Simulation summary

| Crystal | Symmetry | Case | Method | Remark | Volume per atom [Å³ per atom] | experimental value |
|---|---|---|---|---|---|---|
| ZnGaAlSe3Te | P1 | - | DFT-PBEsol | - | 25.2 | - |
| TiNb2Ru4Al | R-3m | - | DFT-r2SCAN | - | 14.8 | - |
| In2Ga2Te3S | Cm | - | DFT-PBEsol | doubtful: the cells may differ in a second way, such as a distortion that only some of them made, so their differences needn't come from the stated change | 27.1 | - |
| Cr2S3Se | P3m1 | -0.5% isotropic strain within the (0001) plane | rev-vdW-DF2 | - | 16.7 | - |
| BaSrIn2 | R3m | - | DFT-HSE06 | - | 39.6 | - |
| TaNbAu8Ag2 | P4/mmm | +0.75% uniaxial strain along [001] | DFT-r2SCAN | - | 17.5 | - |
| OsHBr2Cl4 | C2/m | - | r2SCAN+D3(BJ) | - | 24.6 | - |
| MnAg5 | Cmmm | - | SevenNet-l3i5 (machine-learned potential) | - | 17.7 | - |
| TaCrGe | P-62m | - | DFT-r2SCAN | - | 14.5 | - |
| Zr2TiS3Se3 | R3 | -0.5% [11-20] uniaxial strain | HSE06+D3 | - | 23.3 | - |
| C7H12Cl6N6O6 | C2 | at 2 GPa | PET-OMat-S+D3(BJ) (machine-learned potential) | - | 10.9 | C7H12Cl6N6O6 (C2) at ambient pressure: volume = 12.30 Å³/atom (295 K, diffraction) |
| Cd7BeS6Se2 | P3m1 | +1% isotropic strain within the (11-20) plane | DFT-PBEsol | - | 24.3 | - |